AsCuLi$_{2}$ (Fm$\bar{3}$m, No. 225); GGA-PBEsol; mass density 4.855 g/cm³; average nearest-neighbor distance ⟨d$_{NN}$⟩ 2.567 Å; a-axis length 5.929 Å; mean As-site bond distance (CN = 8) 2.567 Å
InN$_{4}$Sc$_{2}$Y (I4/mmm, No. 139); SevenNet-l3i5 (machine-learned potential); formation enthalpy -1.3 eV per atom
Ga$_{2}$GeO$_{7}$Si (Cm, No. 8); PBEsol0; computed energy gap 5.0 eV
Ga2TeSe (R3m); HSE06@PBE; computed minimum vertical band gap 1.023 eV; vs experimental value: GaTe0.5Se0.5 (alloy, monoclinic, C2/m): band gap = 1.8 eV (nanostructure, photoluminescence)
Ga$_{2}$Pb$_{2}$Te$_{5}$ (Cm, No. 8); SevenNet-l3i5 (machine-learned potential) (remark: without LO-TO splitting); ω$_{max}$(Γ) 218 1/cm
SnSi7 (P-43m), +0.5% biaxial strain in the (001) plane; DFT-LDA; cell volume per atom 21 Å³/atom
N$_{6}$W$_{5}$Zr (P$\bar{3}$1m, No. 162); r2SCAN meta-GGA; formation enthalpy -0.5 eV per atom
wurtzite ClLi; GW (G₀W₀@LDA); computed energy gap 8.8 eV; vs experimental value: ClLi (NaCl structure, Fm-3m): band gap = 9.5 eV (approximate value)
GdO$_{4}$V (I4$_{1}$/amd, No. 141); GGA-PBE; net magnetization 1.2 μB/atom
GePd$_{2}$Pt$_{2}$Si$_{3}$ (Pm, No. 6), -3.6% uniaxial strain along [100]; GGA-PBEsol; cell volume per atom 15 Å³/atom
B$_{6}$Lu$_{5}$Ni$_{19}$ (P6/mmm, No. 191); GGA-PBE; net magnetization 0.0 μB/atom
BaBiI$_{8}$La (C2, No. 5); LAK; computed minimum vertical band gap 1.695 eV